First-principles data

Crystal; Symmetry; Case; Theory; Remark; Result; expt.
RuAl3; Pm-3n; -; SOGGA11; without LO-TO splitting; highest-frequency Γ mode without LO–TO splitting 546 cm-1; -
AgBPbO4; I-4, No. 82; -; MACE-MPA-0 (machine-learned potential); -; "elastic constant C44 16.85 GPa; isotropic Poisson ratio (VRH) 0.407; v_L (polycrystal) 3.737 km/s; transverse acoustic velocity v_T in polycrystalline form 1.481 km/s; Debye temperature (elastic) 204.5 K"; -
CrAsSiO; P4/nmm, No. 129; -; LDA; -; calculated electronic band gap 0.0 eV; -
MgVO3; Cmcm; +1.6% biaxial strain in the (100) plane; r²SCAN; -; lowest optical phonon frequency at Γ (imaginary shown as negative) 104.3 cm-1; -
KNaTl2I4; P2/m, No. 10; uniaxial strain ∥ [100]: -1.5%; LDA; -; "strain energy per atom 0.338 meV/atom; uniaxial stress σ (positive in tension) -0.188 GPa"; -
Nb3Si5As; C2; -; GGA-PBEsol; -; mean atomic volume 15 A^3/atom; -
HfCrN; P4/nmm, No. 129; -; HSE; -; lowest optical phonon frequency at Γ (imaginary shown as negative) 94.34 cm-1; -
KHI2; P63/mmc, No. 194; -; r²SCAN; -; "average high-frequency dielectric constant 2.651; long-wavelength index of refraction (isotropic average) 1.628; birefringence (n_e − n_o) 0.371"; -
Ga3PAs2; I4/mmm, No. 139; -; GGA-PBEsol; -; "elastic constant C33 159.5 GPa; elastic constant C44 9.11 GPa; isotropic Poisson ratio (VRH) 0.394"; -
LaCu2Ga3; P6/mmm, No. 191; ε_biax = +0.8% in the (10-10) plane; PET-OMat-S (machine-learned potential); without LO-TO splitting; highest-frequency Γ mode without LO–TO splitting 225 cm-1; -
MgHg3S4; P3m1; -; MACE-MPA-0 (machine-learned potential); -; mean atomic volume 26 A^3/atom; -
InGaP2; P3m1, No. 156; uniaxial strain ∥ [1-100]: -0.75%; rSCAN; -; calculated lowest direct bandgap 1.016 eV; unstrained InGaP2 (alloy, F-43m): band gap 1.9 eV (295 K)